DFT results

hybrid DFT (HSE06) run on wurtzite InN [P63mc] finished: calculated band gap = 0.70 eV [expt.: band gap = 0.7 eV (300 K, direct)]
hybrid DFT (HSE06) run on Na2WBr6 [Fm-3m] finished: calculated band gap = 0.00 eV
DD-RSH-CAM run on Sc2S2Se [Immm], +1.5% shear strain between [001] and [100] finished: calculated band gap = 2.38 eV
HSE03 run on WTe2 [P-6m2] finished: calculated band gap = 1.25 eV [expt.: WTe2 (1T' monolayer, Pmn21): band gap = 0.06 eV (monolayer, film, doped, ARPES)]
DFT-LDA run on Sc2MnCdC [P4/mmm] (remark: not the ground state; doubtful) finished: calculated band gap = 0.00 eV
DFT-LDA run on Hf3ZrO8 [R-3m] finished: calculated band gap = 3.42 eV
DFT (r2SCAN) run on BaSrTl4Te4 [P2/m] finished: calculated band gap = 1.38 eV
hybrid DFT (HSE06) run on NbAu7 [Fm-3m] finished: calculated band gap = 0.00 eV
DFT-LDA run on TiCr2Co9 [P4/mmm] finished: calculated band gap = 0.00 eV
hybrid DFT (HSE06) run on AgTlS2 [Amm2] finished: calculated band gap = 0.00 eV [expt.: AgTlS2 (phase not stated): band gap = 1.1 eV]
revTPSS run on VRe [Imma] finished: calculated band gap = 0.00 eV
hybrid DFT (HSE06) run on AgInTe2 [Amm2] finished: calculated band gap = 0.00 eV [expt.: AgInTe2 (chalcopyrite, I-42d): band gap = 0.95 eV (thermal gap at 0 K)]